We ran DFT (LDA) on cubic Rb2RuI6 (Fm-3m, cubic) and found that its calculated band gap is 0.0 eV.

We ran r2SCAN+rVV10 on rhombohedral Sn2Te3 (R-3m, rhombohedral) (+3.6% biaxial strain parallel to (0001)) and found that its strain normal to the (0001) plane is -5.397 %.

We ran optB88-vdW on MnPt3Co2 (Pmm2) and found that its net moment is 1.3 μB per atom.

We ran WC on tetragonal La3PbN2 (I4/mmm, tetragonal) (same cell size and shape as La3SnN2) and found that its density of states within about 0.2 eV of the Fermi level is 0.596 states/eV per atom.

When rhombohedral AsTlF6 (R-3, rhombohedral) is calculated with DFT-PBEsol, the volume is 16 Å³ per atom.

In the lab, unstrained Sc2GeO5 (C2/c) shows a volume of 12.69 Å³/atom (diffraction). We ran SG4 on monoclinic Sc2GeO5 (C2/c, monoclinic) (+1% [010] uniaxial strain) and found that its volume is 13 Å³ per atom.

We ran r2SCAN+D3(BJ) on triclinic C6H6Cl2N2O (P-1, triclinic) (remark: doubtful) and found that its mean electron mass is 3.47 electron masses.

We ran MACE-MPA-0 (machine-learned potential) on orthorhombic MgAl2Se4 (Aem2, orthorhombic) and found that its volume is 26 Å³ per atom.

In experiments on unstrained Ca2GeO4 (Pnma), the volume is 14.46 Å³/atom (295 K, diffraction). We ran DFT-HSE06 on K2NiF4-type Ca2GeO4 (I4/mmm) (+1.5% uniaxial strain along [110]) and found that its volume is 12 Å³ per atom.

When MgGeO3 (phase not stated) is measured, the refractive index is 1.759 (at 589 nm, greatest principal value). When perovskite MgGeO3 is calculated with DFT-HSE06, the onset of strong absorption (10 per μm) is 5.697 eV, the reflectance at 589 nm is 8.898 %, the refractive index at 589 nm is 1.850, the extinction coefficient at 589 nm is 0.000, the refractive index at 193 nm is 2.108 and the extinction coefficient at 193 nm is 0.262.

In the lab, Nb (Im-3m) shows a volume of 17.98 Å³/atom (diffraction). When A15 Nb is calculated with PET-OMat-S (machine-learned potential), the volume is 19 Å³ per atom.

We ran DFT-r2SCAN on SrYAgSe3 (Cmcm) (+1.5% biaxial strain in the (100) plane) and found that its hole mass (harmonic mean over directions) is 0.482 m_e, its energy relative to the unstrained cell is 3.084 meV/atom and its mean in-plane stress, positive in tension is 1.303 GPa.